tin phosphide (SnP) in Fm-3m, in the SnAs lattice
functional: DFT-PBEsol
density of states within about 0.2 eV of the Fermi level: 0.352 states/eV per atom
mean Fermi velocity: 13.08 10⁵ m/s
Drude plasma energy (mean over directions): 8.319 eV
resistivity times mean free path, ρλ (mean over directions): 9.505 10⁻¹⁶ Ω m²

lead cadmium sulfide (PbCd4S5) in I4/mmm
functional: DFT-PBEsol
density of states within about 0.2 eV of the Fermi level: 0.084 states/eV per atom

Ge2Ga2S5 in P-3m1
functional: DFT (LDA)
density of states within about 0.2 eV of the Fermi level: 0.134 states/eV per atom
elastic constant C11: 78.82 GPa
elastic constant C12: 95.17 GPa
elastic constant C13: 29.87 GPa
elastic constant C33: 65.67 GPa
elastic constant C44: 2.71 GPa

MoCr6Co intermetallic in P-6m2
functional: DFT-PBEsol
density of states within about 0.2 eV of the Fermi level: 1.673 states/eV per atom

HfZrTiN3 in P3m1, +1% uniaxial strain along [0001]
functional: DFT (LDA)
density of states within about 0.2 eV of the Fermi level: 0.355 states/eV per atom

WMo intermetallic in Cmmm, +1.6% [001] uniaxial strain, lateral dimensions fixed
functional: AM05
density of states within about 0.2 eV of the Fermi level: 0.541 states/eV per atom
mean Fermi velocity: 7.774 10⁵ m/s
uniaxial stress, positive in tension: 7.560 GPa

rock-salt GaAs in Fm-3m
functional: DFT-PBE
density of states within about 0.2 eV of the Fermi level: 0.550 states/eV per atom
mean Fermi velocity: 9.529 10⁵ m/s

DyY intermetallic in P-6m2, uniaxially strained by +1.6% along [0001]
functional: DFT (LDA)
density of states within about 0.2 eV of the Fermi level: 5.915 states/eV per atom
mean Fermi velocity: 0.763 10⁵ m/s
spin polarisation near the Fermi level: -72.60 %
largest spin moment on one atom: 4.601 μB
energy relative to the unstrained cell: 1.750 meV/atom
uniaxial stress, positive in tension: 1.110 GPa

bcc Nb
functional: DFT-PBE
density of states within about 0.2 eV of the Fermi level: 1.537 states/eV per atom
mean Fermi velocity: 5.529 10⁵ m/s

TaS2, sheet, +4% biaxial strain in its plane
functional: DFT-PBE
density of states within about 0.2 eV of the Fermi level: 0.642 states/eV per atom
mean in-plane stress, positive in tension: 3.848 N/m

lead iron tantalum oxide (Pb2FeTaO6) in Pmm2, (010)-plane biaxial strain: -2%
functional: DFT-PBE
remark: not the ground state
density of states within about 0.2 eV of the Fermi level: 0.271 states/eV per atom
spin polarisation near the Fermi level: -55.92 %
largest spin moment on one atom: 3.434 μB
energy relative to the unstrained cell: 6.419 meV/atom
mean in-plane stress, positive in tension: -4.002 GPa
experiment: unstrained Pb2FeTaO6 (alloy, R3m): ordered moment = 3.08 μB (for Fe, 10 K, neutron powder diffraction)

γ''-FeN
functional: DFT-PBEsol
density of states within about 0.2 eV of the Fermi level: 0.645 states/eV per atom
mean Fermi velocity: 3.713 10⁵ m/s
shear modulus (Hill average): 77.41 GPa
Young's modulus (Hill average): 213.9 GPa
elastic constant C11: 363.6 GPa
elastic constant C12: 270.9 GPa